DFT results

Na4SeSO8 (F222) | MACE-MPA-0 (machine-learned potential) | ΔHf -1.7 eV atom⁻¹
spinel Cu2GeO4 (I41/amd, #141) | SevenNet-0 (machine-learned potential) | ΔHf -1.0 eV atom⁻¹
EuIn2Bi2 (P-3m1) | PBEsol | ΔHf -0.3 eV atom⁻¹
RuNiGe2 (Pmn21, #31) | PBEsol | ΔHf -0.3 eV atom⁻¹
Hf4Al2CN (P-3m1, #164) | PBEsol | ΔHf -1.0 eV atom⁻¹
CsAgF3 (I4/mcm, #140) | PBEsol | ΔHf -1.9 eV atom⁻¹
MgAu2TiGe2 (R3m, #160) | PBE (remark: doubtful: it includes the strain energy of another functional's geometry) | ΔHf -0.2 eV atom⁻¹
PtAs2 (C2/m) | optB88-vdW (remark: doubtful: it includes the strain energy of another functional's geometry) | ΔHf 0.0 eV atom⁻¹; vs measured: PtAs2 (Pa-3): formation enthalpy -176 kJ/mol (give or take 0.051, at 298 K, from decomposition pressures by torsion effusion)